{"formula": "SnGeSi4", "sg": "I-4m2", "case": "+2.4% shear strain between [110] and [001]", "xc": "r2SCAN meta-GGA", "E(ε) − E(0) [meV per atom]": 2.731, "σ_shear [GPa]": 1.610}
{"formula": "Ba3GeN", "sg": "No. 221", "case": "constrained to the Ba3SnN lattice", "xc": "GGA-PBEsol", "DOS near EF (about ±0.2 eV) [states/eV per atom]": 1.369, "orientationally averaged unscreened plasma frequency [eV]": 2.891, "bulk resistivity × MFP, directional mean [10⁻¹⁶ Ω m²]": 15.45}
{"formula": "CsAuHgTe2", "sg": "No. 67", "xc": "vdW-DF3-opt2", "calculated minimum vertical band gap [eV]": 0.871}
{"formula": "hcp Ag", "sg": "P63/mmc", "case": "+2.25% shear strain between [0001] and [11-20]", "xc": "r²SCAN+SOC", "calculated E_gap [eV]": 0.00, "experimental value": "unstrained Ag (Fm-3m): band gap 0 eV (a metal, no gap)"}
{"formula": "Mn2IrSn", "sg": "No. 216", "xc": "PET-OMat-S (machine-learned potential)", "remark": "not the ground state", "mean atomic volume [A^3/atom]": 15.8}
{"formula": "Zr2PdAu3", "sg": "P4mm", "xc": "OFR2", "calculated E_gap [eV]": 0.00}
{"formula": "K2MgSiS4", "sg": "No. 121", "xc": "GGA-PBEsol", "bulk elastic modulus [GPa]": 29}
{"formula": "NbAl7", "sg": "No. 225", "xc": "GGA-PBEsol", "Poisson's ratio (Hill)": 0.362, "longitudinal wave speed cL in a polycrystal [km/s]": 6.381, "transverse sound velocity vt of the polycrystalline aggregate [km/s]": 2.971, "Debye temperature from elastic constants [K]": 394.9}
{"formula": "Zr3SeS5", "sg": "No. 146", "case": "+1% equibiaxial strain in (0001)", "xc": "HSE06+D3", "lowest zone-center optical phonon frequency (negative if imaginary) [cm^-1]": 65.22}
{"formula": "Ca5As5P3", "sg": "No. 8", "xc": "DFT-LDA", "enthalpy of formation [eV/atom]": -0.94}
{"formula": "Ti2Cu4Ni2B", "sg": "No. 139", "xc": "SevenNet-l3i5 (machine-learned potential)", "mean atomic volume [A^3/atom]": 12.1}
{"formula": "Ba2ZnCuAl6", "sg": "No. 166", "xc": "r²SCAN+rVV10+SOC", "mean atomic volume [A^3/atom]": 22.9}